When CsKBrI in R3m is calculated with PET-OMat-S (machine-learned potential) (remark: without LO-TO splitting), the highest phonon wavenumber at q = 0 (without LO–TO splitting) is 102 cm⁻¹. We ran DFT-HSE06 on RaCd$_{2}$As$_{2}$ in P$\bar{3}$m1 (remark: without LO-TO splitting) and found that its highest phonon wavenumber at q = 0 (without LO–TO splitting) is 163 cm⁻¹. We ran PET-MAD-S 1.6 (machine-learned potential) on Cu$_{2}$ZnSiS$_{2}$Te$_{2}$ in C2 (+1.5% (001) biaxial strain) (remark: without LO-TO splitting) and found that its highest phonon wavenumber at q = 0 (without LO–TO splitting) is 428 cm⁻¹. When Be$_{2}$SnGeP$_{4}$ in I$\bar{4}$ (-1% (001) biaxial strain) is calculated with DFT-r2SCAN (remark: without LO-TO splitting), the highest phonon wavenumber at q = 0 (without LO–TO splitting) is 606 cm⁻¹. We ran DFT-HSE06 on W$_{2}$ZnO$_{4}$ in Fd$\bar{3}$m (remark: without LO-TO splitting) and found that its highest phonon wavenumber at q = 0 (without LO–TO splitting) is 780 cm⁻¹. We ran EAM (force field) on Fe$_{7}$Al$_{2}$ in P$\bar{3}$m1 (+3.6% (0001) biaxial strain, out-of-plane dimension fixed) (remark: without LO-TO splitting) and found that its highest phonon wavenumber at q = 0 (without LO–TO splitting) is 309 cm⁻¹. When NaCl-type GaTe is calculated with DFT-PBEsol (remark: without LO-TO splitting), the highest phonon wavenumber at q = 0 (without LO–TO splitting) is 94 cm⁻¹. Experiment gives GaTe (monoclinic layered, C2/m) a highest zone-centre phonon of 280 cm⁻¹ (300 K, Raman spectroscopy). When TaO$_{2}$F in Imma is calculated with DFT-PBEsol (remark: without LO-TO splitting), the highest phonon wavenumber at q = 0 (without LO–TO splitting) is 1032 cm⁻¹. We ran CAM-B3LYP on AcAgOS in P4/nmm (in the unit cell of AcAgOSe) (remark: without LO-TO splitting) and found that its highest phonon wavenumber at q = 0 (without LO–TO splitting) is 444 cm⁻¹. We ran DFT-r2SCAN on rhombohedral Ni$_{3}$C (-1.2% (0001) biaxial strain) (remark: without LO-TO splitting) and found that its highest phonon wavenumber at q = 0 (without LO–TO splitting) is 694 cm⁻¹. We ran PET-OMat-S (machine-learned potential) on In$_{3}$Al$_{2}$N$_{4}$Sb in Imm2 (remark: without LO-TO splitting) and found that its highest phonon wavenumber at q = 0 (without LO–TO splitting) is 646 cm⁻¹. When TiNbGe$_{4}$ in F222 is calculated with HISS (remark: without LO-TO splitting), the highest phonon wavenumber at q = 0 (without LO–TO splitting) is 297 cm⁻¹. When Mn6SSe2Te3 in Pm (on the lattice of Mg6SSe2Te3) is calculated with DFT-r2SCAN (remark: without LO-TO splitting), the highest phonon wavenumber at q = 0 (without LO–TO splitting) is 263 cm⁻¹. When Ce$_{2}$N$_{2}$S in P$\bar{3}$m1 is calculated with PET-OMat-S (machine-learned potential) (remark: without LO-TO splitting), the highest phonon wavenumber at q = 0 (without LO–TO splitting) is 462 cm⁻¹. We ran rev-vdW-DF2 on LaIrZn in P$\bar{6}$m2 (remark: without LO-TO splitting) and found that its highest phonon wavenumber at q = 0 (without LO–TO splitting) is 201 cm⁻¹. We ran MACE-MPA-0 (machine-learned potential) on La4SnSe3 in I4/mmm (+1.6% uniaxial strain along [100], other dimensions held) (remark: without LO-TO splitting) and found that its highest phonon wavenumber at q = 0 (without LO–TO splitting) is 157 cm⁻¹. We ran DFT-r2SCAN on Cu$_{2}$PS$_{4}$ in I$\bar{4}$2m (+2.4% (001) biaxial strain, out-of-plane dimension fixed) (remark: without LO-TO splitting) and found that its highest phonon wavenumber at q = 0 (without LO–TO splitting) is 507 cm⁻¹. When RbCdP in P6$_{3}$/mmc is calculated with GAM (remark: without LO-TO splitting), the highest phonon wavenumber at q = 0 (without LO–TO splitting) is 232 cm⁻¹. We ran DFT-r2SCAN on MAX-phase Nb$_{2}$GaC (+0.75% (0001) biaxial strain) (remark: without LO-TO splitting) and found that its highest phonon wavenumber at q = 0 (without LO–TO splitting) is 624 cm⁻¹. We ran PET-OMat-S (machine-learned potential) on MnFe$_{2}$Al$_{3}$ in P4/mmm (at 4 GPa) (remark: without LO-TO splitting) and found that its highest phonon wavenumber at q = 0 (without LO–TO splitting) is 356 cm⁻¹. We ran vdW-DF-C09 on AlTe in Fm$\bar{3}$m (uniaxial ε_[001] = +1.5%, ε$_{⊥}$ = 0) (remark: without LO-TO splitting) and found that its highest phonon wavenumber at q = 0 (without LO–TO splitting) is 151 cm⁻¹. When Ba$_{2}$LaAsO$_{6}$ in C2/m is calculated with r2SCAN+D3(BJ)-ATM (remark: without LO-TO splitting), the highest phonon wavenumber at q = 0 (without LO–TO splitting) is 745 cm⁻¹. When Au$_{2}$Ga$_{2}$Se$_{3}$Te in C2 is calculated with PET-OMat-S (machine-learned potential) (remark: without LO-TO splitting), the highest phonon wavenumber at q = 0 (without LO–TO splitting) is 218 cm⁻¹. We ran DFT-r2SCAN on CsScGeBr$_{3}$Cl$_{3}$ in P1 (in the unit cell of RbScGeBr$_{3}$Cl$_{3}$) (remark: without LO-TO splitting) and found that its highest phonon wavenumber at q = 0 (without LO–TO splitting) is 308 cm⁻¹.